DFT results

Calculations on 1T-PtSe₂ [P3̄m1] (ε_biax = +3% in the (0001) plane) with PBE+D3(BJ) yield a volume of 20.2 Å³/atom. Experiment gives unstrained PtSe2 (P-3m1) a volume of 20.18 Å³/atom (diffraction).